Q: What does WC give for the (11-20) surface of LiCaSn (P-6m2) (4.9 Å film) (remark: doubtful)?
A: The vacuum work function is 2.5 eV.

Task: estimate the r2SCAN result for In₂CuMnS₄ (I-42m).
Answer: average DOS within approximately ±0.4 eV of the Fermi level 0.345 states/eV per atom, electron spin polarization in an energy window around E_F -42.65 % and largest atomic spin magnetic moment 4.206 Bohr magnetons

Q: What does PBEsol give for an Y₂ScIn₂(100) slab (P4/mbm) (t_film = 15.6 Å)?
A: The average DOS within approximately ±0.2 eV of the Fermi level is 1.152 states/eV per atom.

Task: estimate the HSE06 result for La₄BiAs₂ (P2₁/m).
Answer: average DOS within approximately ±0.4 eV of the Fermi level 0.604 states/eV per atom

Task: estimate the r2SCAN result for yttrium incorporated on the lutetium sublattice (YLu) in LuPdSn (P31m) (1/9 substitution).
Answer: substitution energy E_sub -0.2 eV

Q: What does HSE06 give for barium magnesium fluoride (Cmc2₁)?
A: The lattice constant a is 4.113 Å, the lattice constant b is 14.72 Å, the lattice constant c is 5.860 Å, the mass density is 4.449 g cm⁻³, the mean nearest-neighbour distance is 2.085 Å and the smallest interatomic separation is 1.947 Å.
When BaMgF4 (Cmc21) is measured, a = 4.129, b = 14.513, c = 5.818 Å (295 K, powder X-ray diffraction, on the paper's own axes) and the density is 4.539 g/cm³ (orthorhombic, 293 K, X-ray density).

Task: estimate the optB88-vdW result for arsenic incorporated on the nitrogen sublattice (AsN) (site 3 of 7) in Y₂Sc₃In₂N₇ (R3m) (1/21 substitution) (remark: doubtful: it includes the strain energy of another functional's geometry).
Answer: substitution energy E_sub 4.0 eV

Q: What does LAK give for the neutral titanium vacancy (VTi) in Ti₆Ru₇Al₁₆ (Fm-3m) (supercell of 29 atoms)?
A: The average DOS within approximately ±0.4 eV of the Fermi level is 0.511 states/eV per atom.

Q: What does optB88-vdW give for a neutral Au-on-Ni antisite in Ni2AuAgSn4 (C2/m) (32-atom cell, from the pure elements) (remark: doubtful: it includes the strain energy of another functional's geometry)?
A: The E_f is 0.6 eV.

Task: estimate the LDA result for a sheet of Ni2Al2Se5 (P-3m1) (1 layer) (remark: not the ground state; doubtful: it includes the strain energy of another functional's geometry).
Answer: ΔH_f -0.5 eV per atom

Q: What does HSE06 give for a SrAuZn₂Sn(100) slab (I4mm) (t_film = 6.7 Å)?
A: The computed E_g is 0.0 eV.

Q: What does r2SCAN+rVV10+SOC give for silver incorporated on the titanium sublattice (AgTi) in TiNbCo₄Al₂ (P-4m2) (1/4 substitution)?
A: The average DOS within approximately ±0.4 eV of the Fermi level is 0.719 states/eV per atom.

Q: What does HSE06+D3(BJ) give for Cu substituting for Mo in ZrMo2O8 (P-3m1) (16.7% Cu)?
A: The computed HOMO-LUMO energy gap ΔE_HL is 1.692 eV, the total magnetic moment per cell is 5 Bohr magnetons and the largest atomic spin magnetic moment is 1.329 Bohr magnetons.

Q: What does HSE06 give for InAl4P2As3 (I-4m2)?
A: The computed largest energy gap near the Fermi level is 1.942 eV and the computed HOMO-LUMO energy gap ΔE_HL is 1.942 eV.

Task: estimate the HSE06 result for the (100) surface of AgCd2GaSe4 (I-42m) (9.0 Å film).
Answer: EA 4.6 eV

Task: estimate the r2SCAN+D3(BJ)-ATM result for the (110) surface of Ag2GeSbS4 (Pmn21) (10.3 Å film).
Answer: surface energy 0.1 J m⁻²

Q: What does r2SCAN give for ruthenium incorporated on the cobalt sublattice (RuCo) in CoPtGe₂ (P2₁/m) (1/8 substitution)?
A: The substitution energy E_sub is -0.2 eV.

Task: estimate the r2SCAN result for Zn₆AgTi₇O₂₁ (P1) (middle one of the dopant pairs).
Answer: shortest Ag–Ag distance 4.987 Å

Q: What does r2SCAN give for trigonal barium disilicide (P-3m1)?
A: The average DOS within approximately ±0.4 eV of the Fermi level is 0.285 states/eV per atom.

Q: What does HISS give for a Sc₂CuSe(010) slab (Cmcm) (t_film = 10.5 Å)?
A: The average DOS within approximately ±0.2 eV of the Fermi level is 0.382 states/eV per atom.

Q: What does GW (G₀W₀@r2SCAN) give for ordered ZnS₀.₅Se₀.₅ (Pmn2₁)?
A: The computed E_g is 3.0 eV.

Q: What does HSE06 give for barium titanate (C2/m)?
A: The lattice constant a is 14.10 Å, the lattice constant b is 3.833 Å, the lattice constant c is 6.674 Å, the mass density is 4.695 g cm⁻³, the mean nearest-neighbour distance is 1.991 Å and the lattice angle β of the conventional cell is 113.8 degrees.
In experiments on BaTiO3 (P4mm), the density is 6.017 g/cm³.

Q: What does PBEsol give for the (101) surface of MnAu4Ag (P4/mmm) (6.3 Å film) (remark: not the ground state)?
A: The magnetization M is 0.7 μB/atom.

Q: What does HSE06 give for the (100) surface of SrGeV2O8 (C2/m) (8.4 Å film)?
A: The surface energy is 1.9 J m⁻².